DFT results

Calculations on ordered ZnS0.5Te0.5 (space group P3m1, no. 156) (-1.2% biaxial strain in the (11-20) plane) with HSE06 hybrid DFT yield a unit cell dimension a of 4.068 Å, a c-axis length of 19.86 Å, a crystallographic density Dx of 5.027 g/cc, an average nearest-neighbour interatomic distance of 2.426 Å, a shortest center-to-vertex distance in the S coordination polyhedron of 2.322 Å and a distance from S to its farthest first-shell neighbor of 2.455 Å.
With rVV10, we obtain for LaH2Br (space group R-3m, no. 166) (at 6 GPa) (remark: without LO-TO splitting) a highest phonon wavenumber at q = 0 (without LO–TO splitting) of 1187 1/cm.
With r2SCAN meta-GGA, we obtain for Ga4PAs2Sb (space group Amm2, no. 38) an atomic volume of 23.6 Å3/atom.
Calculations on GeSn3O8 (space group Pmmm) with evGW@r2SCAN yield a computed energy gap of 3.27 eV.
With DFT (PBEsol), we obtain for Ca2InO3Cl (space group P4/nmm, no. 129) an atomic volume of 15.9 Å3/atom.
Calculations on TaVGa (space group Imma, no. 74) with N12 yield an E_f of -0.29 eV per atom.
With DFT-LDA, we obtain for Li3Zn (space group P4/mmm, no. 123) (remark: doubtful) a Fermi velocity averaged over the Fermi surface of 6.066 10⁵ m/s.
Calculations on Si3N2O3 (space group Cmcm, no. 63) with HSE06 hybrid DFT (remark: doubtful: it relaxed to a cell whose proportions differ from the given one's by over 8%) yield a computed energy gap of 4.84 eV.
With r2SCAN+rVV10, we obtain for C11b Ti2Pd (+0.75% biaxial strain in the (110) plane) a density of states N(E) averaged over approximately EF ± 0.2 eV of 0.591 states/eV per atom and a Fermi velocity averaged over the Fermi surface of 4.414 10⁵ m/s.
Calculations on ZnPb5Se6 (space group C2/m, no. 12) with DFT (PBEsol) yield a lowest optical phonon frequency at Γ (imaginary shown as negative) of -60.33 1/cm.
Calculations on Zn2ZrO4 (space group Pbam, no. 55) with r2SCAN meta-GGA yield a total (electronic + ionic) dielectric constant of 25.3.
With HSE06 hybrid DFT, we obtain for CdZn4SeTe4 (space group R3m, no. 160) a unit cell dimension a of 4.338 Å, a c-axis length of 53.39 Å, a crystallographic density Dx of 5.514 g/cc and an average nearest-neighbour interatomic distance of 2.624 Å.
With PBEsol+DMFT, we obtain for La2RuSe (space group P4/mmm) a largest lasting magnetic moment of any d shell in the paramagnetic regime of 0.227 μ_B, a largest equal-time local magnetic moment of any d shell of 1.518 μ_B and a mass enhancement factor of 1.272.
With r2SCAN meta-GGA, we obtain for MgCd2S3 (space group Immm, no. 71) a lowest optical phonon frequency at Γ (imaginary shown as negative) of 81.99 1/cm, a lattice thermal conductivity (κxx + κyy + κzz)/3 at 300 K of 3.019 W/(m·K) and a directionally averaged lattice thermal conductivity at 300 K without isotope scattering of 3.032 W/(m·K).
With r2SCAN meta-GGA, we obtain for C16 Zr2Ni a density of states N(E) averaged over approximately EF ± 0.2 eV of 0.948 states/eV per atom.
Calculations on Ta2Pb (space group I4/mmm) with TM yield a density of states N(E) averaged over approximately EF ± 0.2 eV of 0.420 states/eV per atom and a Fermi velocity averaged over the Fermi surface of 5.213 10⁵ m/s.
With DFT (PBEsol), we obtain for Ti2MoAl2 (space group C2/m, no. 12) a longitudinal acoustic velocity (polycrystalline average) of 6.707 km/s, a transverse wave speed cT in a polycrystalline solid of 3.723 km/s and a Debye temperature from elastic constants of 494.0 K.
Calculations on BiNbO4 (space group Cmc2_1, no. 36) (+2.25% uniaxial strain along [010]) with HISS yield a computed Eg (direct) of 4.512 eV, a strain-induced change in total energy of 2.415 meV per atom and a σ_uniaxial (tensile > 0) of 2.550 GPa. Experiment gives BiNbO4 (P-1) an optical gap of 3.36 eV (at an unstated temperature, by diffuse reflectance, on a polycrystal).
Calculations on Ru2CuPtO8 (space group Immm, no. 71) (-1% biaxial strain in the (100) plane) with DFT (PBEsol) yield a density of states N(E) averaged over approximately EF ± 0.4 eV of 0.625 states/eV per atom, a strain-induced change in total energy of 1.996 meV per atom and an average in-plane stress (σxx + σyy)/2 (tensile > 0) of -3.190 GPa.
With rVV10, we obtain for ordered Al0.5Ga0.5Se (space group Cm, no. 8) a lowest optical phonon frequency at Γ (imaginary shown as negative) of 51.74 1/cm.
With AM05, we obtain for BaRu2C2 (space group I4/mmm, no. 139) (on the lattice of BaFe2C2) a lowest optical phonon frequency at Γ (imaginary shown as negative) of 105.3 1/cm.
Calculations on BC8 Si with PET-MAD-S 1.6 (machine-learned potential) (remark: metallic, and in good metals electrons carry most of the heat; the lattice part leaves out scattering by electrons, so may be too high) yield a lattice thermal conductivity (κxx + κyy + κzz)/3 at 300 K of 37.24 W/(m·K) and a directionally averaged lattice thermal conductivity at 300 K without isotope scattering of 38.49 W/(m·K). Experiment gives it a thermal conductivity of 20 W/(m K) (polycrystal, 300 K, measured total).
With DFT-LDA, we obtain for Ti6WO12 (space group R-3, no. 148) (remark: doubtful: it includes the strain energy of another functional's geometry) an E_f of -3.28 eV per atom.
With DFT (PBEsol), we obtain for K2Mg2SbP (space group P2_1/m, no. 11) (2 + 2 superlattice) an E_f of -0.61 eV per atom.
With r2SCAN meta-GGA, we obtain for LaSi2Al2 (space group I4/mmm, no. 139) (on the lattice of LaGa2Al2) a bulk resistivity × MFP, c direction of 9.819 10⁻¹⁶ Ω m².
With HSE06 hybrid DFT, we obtain for TiGa (space group P4/mmm, no. 123) (remark: doubtful) a density of states N(E) averaged over approximately EF ± 0.2 eV of 0.515 states/eV per atom.
Calculations on Sr6SeTe3S2 (space group C2, no. 5) with DFT-LDA (remark: doubtful: it includes the strain energy of another functional's geometry) yield an E_f of -2.10 eV per atom.
Calculations on AgGaGeS4 (space group I-4, no. 82) with DFT (PBEsol) yield a Debye temperature from elastic constants of 260.3 K.
Calculations on V3NbRu2 (space group P4/mmm, no. 123) with r2SCAN+SOC yield a density of states N(E) averaged over approximately EF ± 0.2 eV of 1.056 states/eV per atom.
With HSE06 hybrid DFT, we obtain for MgGaTlSe2Te2 (space group C2, no. 5) (+1.5% shear strain between [001] and [010]) a lowest optical phonon frequency at Γ (imaginary shown as negative) of 52.58 1/cm.
With r2SCAN meta-GGA, we obtain for Ba2BiSbO2Te3 (space group Cm, no. 8) an atomic volume of 30.4 Å3/atom.
With DFT (PBEsol), we obtain for CaMgPd2Ge2 (space group P-3m1, no. 164) a lowest optical phonon frequency at Γ (imaginary shown as negative) of 56.31 1/cm, a phonon-limited basal-plane resistivity at 300 K of 18.40 μΩ cm, a phonon-limited resistivity along the c axis at 300 K of 76.19 μΩ cm, an electron-phonon interaction constant lambda of 0.751 and an electronic mean free path ℓ at 300 K of 5.676 nm.